Computed values

According to DFT (r2SCAN), Co3Mn5 [#65] has a volume of 12.2 Å³ per atom.
In experiments on KHgI3 (Pna21), the volume is 46.80 Å³/atom (diffraction). At the r2SCAN+rVV10 level, potassium triiodomercurate [#33] shows a volume of 40.6 Å³ per atom.
According to DFT (r2SCAN), Ho2Sb4Zn [#115] has a volume of 26.0 Å³ per atom.
According to r2SCAN+rVV10, BeCd2Te3 [#9] has a volume of 29.9 Å³ per atom.
According to r2SCANh, GaGePSr2 [#11] has a volume of 28.5 Å³ per atom.
At the DFT (r2SCAN) level, As3Ba2U [#12] shows a volume of 32.1 Å³ per atom.
At the DFT (r2SCAN) level, Ga5O8Zn [#216] shows a volume of 10.6 Å³ per atom.
At the DFT (r2SCAN) level, RhSc3Si3 [#62] shows a volume of 17.1 Å³ per atom.
At the DFT (r2SCAN) level, Mo3Nb [#71] shows a volume of 16.2 Å³ per atom.
At the DFT (PBEsol) level, Ag3ZnIn [P213] shows a volume of 17.2 Å³ per atom.
At the DFT (r2SCAN) level, CaMg2N2 [P-3m1] shows a volume of 13.1 Å³ per atom.
At the r2SCAN+rVV10 level, SSb2Sc3 [#164] shows a volume of 22.4 Å³ per atom.